Calculated properties

CCl₂N₂Sr₂ (C2/m, monoclinic) / hybrid DFT (HSE06) / calculated electronic band gap 5.46 eV
Cl₃InNa (P2₁, monoclinic) / DFT (r2SCAN) / calculated electronic band gap 2.77 eV
O₂₃Rb₆Si₁₀ (Amm2, orthorhombic) / TASK / calculated electronic band gap 7.32 eV
half-Heusler HfRhSb (F4̄3m, cubic) / hybrid DFT (HSE06) / calculated electronic band gap 1.48 eV
AgKSn₃ (I4mm, tetragonal) / DFT (r2SCAN) / calculated electronic band gap 0.00 eV
chalcopyrite copper gallium telluride / HSE06+D3 / calculated electronic band gap 1.57 eV; vs experimental value: band gap = 1.2 eV
CuSc₂Se₄ (Fd3̄m, cubic) / r2SCAN+rVV10 / calculated electronic band gap 0.00 eV
strontium tellurate (Pbcn, orthorhombic) / hybrid DFT (HSE06) / calculated electronic band gap 4.44 eV